1. Al4P2AsSb (Pmm2, no. 25): r2SCAN calculated smallest direct gap 1.025 eV
2. Rb2TlGaSe6 (Cm, no. 8), using the K2TlGaSe6 cell parameters: PBEsol lowest optical phonon at the zone centre (negative if imaginary) 20.80 cm⁻¹
3. β-trisilicon tetranitride, +1% uniaxial deformation along [0001]: PET-OMat-S (machine-learned potential) mean lattice thermal conductivity at 300 K 150.3 W/(m K), lattice thermal conductivity across the c axis at 300 K 106.3 W/(m K), lattice thermal conductivity along the c axis at 300 K 238.2 W/(m K), mean lattice thermal conductivity at 300 K with a single isotope of each element 156.9 W/(m K); vs measured: unstrained Si3N4 (P63/m): thermal conductivity = 30 W/(m K) (ceramic, hot-pressed with sintering aids), thermal conductivity = 69 W/(m K) (in the basal plane, 300 K), thermal conductivity = 180 W/(m K) (along c, 300 K)
4. Ag2CdI4 (I-42m), +2.4% biaxial strain in the (100) plane: HSE06 lowest optical phonon at the zone centre (negative if imaginary) 28.59 cm⁻¹
5. Sr2HfS4 (Pbam, no. 55): PBEsol volume 24.1 Å³/atom
6. cubic CsCdCl3 (Pm-3m): HSE06 calculated smallest direct gap 3.439 eV; vs measured: CsCdCl3 (P63/mmc): optical gap = 4.75 eV (optical absorption)
7. Ta2CuAgAl2 (C2/m): r2SCAN density 10.63 g/cm³, mean distance to the nearest neighbour 2.646 Å, mean distance from Cu to its 6 nearest neighbours 2.511 Å, mean distance from Ag to its 6 nearest neighbours 2.531 Å
8. Sr2CdAgIn2 (Cm, no. 8): N12 volume 27.8 Å³/atom
9. LaHfPd2 (P4/mmm, no. 123): HSE06 density of states within about 0.2 eV of the Fermi level 0.619 states/eV per atom
10. SiAsS (P-1), +2.4% uniaxial strain along [100]: LDA (remark: doubtful: it relaxed to a cell whose proportions differ from the given one's by over 8%) energy relative to the unstrained cell 1.009 meV/atom, uniaxial stress, positive in tension 0.684 GPa
11. Hf3V3C5N (P4/mmm): MACE-MPA-0 (machine-learned potential) volume 10.9 Å³/atom
12. SbAsOS2 (Cmc21, no. 36): HSE06+D3(BJ) hole mass (harmonic mean over directions) 0.638 m_e, highest zone-centre vibration of the computed cell 738.8 cm⁻¹
13. Al3AsSb2 (P63mc, no. 186): HSE06 calculated smallest direct gap 0.988 eV, hole mass (harmonic mean over directions) 0.252 m_e
14. Zr2Ti2C3 (R-3m, no. 166): r2SCAN calculated band gap 0.00 eV
15. Ba2SrAg (P4mm, no. 99), using the Ba2SrZn cell parameters: HSE06 calculated band gap 0.00 eV
16. TaAu2 (I4/mmm): MACE-MPA-0 (machine-learned potential) volume 17.4 Å³/atom
17. ZrRu3B (Pm-3m, no. 221): PBEsol Poisson's ratio (Hill average) 0.252, longitudinal speed of sound in a polycrystal 6.824 km/s, transverse speed of sound in a polycrystal 3.928 km/s, elastic Debye temperature 544.0 K
18. CdZn2Se3 (P3m1, no. 156), under 4.5 GPa pressure: SCAN+rVV10 calculated band gap 1.39 eV
19. GaInNAs (Pmn21, no. 31): PET-OMat-S (machine-learned potential) (remark: without LO-TO splitting) top optical phonon 533 cm-1
20. MgBiSbF12 (P1, no. 1), biaxial ε∥ = +1.5%, (001) plane: rVV10 energy relative to the unstrained cell 1.028 meV/atom, mean in-plane stress, positive in tension 0.784 GPa
21. LaNi2P2 (I4/mmm, no. 139), under 5 GPa pressure: r2SCAN volume 14.8 Å³/atom; vs measured: LaNi2P2 (I4/mmm) at ambient pressure: volume = 15.47 Å³/atom (diffraction)
22. SnSiSe4 (I-4, no. 82): TASK mean electron mass 0.87 m_e
23. GeBiTe2Se (C2, no. 5): BEEF-vdW (remark: without LO-TO splitting) top optical phonon 283 cm-1
24. zinc-blende BeS (F-43m), at 4.5 GPa: r2SCAN volume 13.8 Å³/atom